DFT results

In experiments on Ca2MgSi2O7 (P-421m), the bulk modulus is 93.5 GPa (powder, synchrotron X-ray diffraction). optB86b-vdW predicts that Ca2MgSi2O7 [P-421m] has a bulk modulus K of 93 GPa. Experimentally, LaRu4Sb12 (Im-3) has a bulk modulus of 98 GPa. HSEsol predicts that LaRu4Sb12 [Im-3, cubic] has a bulk modulus K of 119 GPa.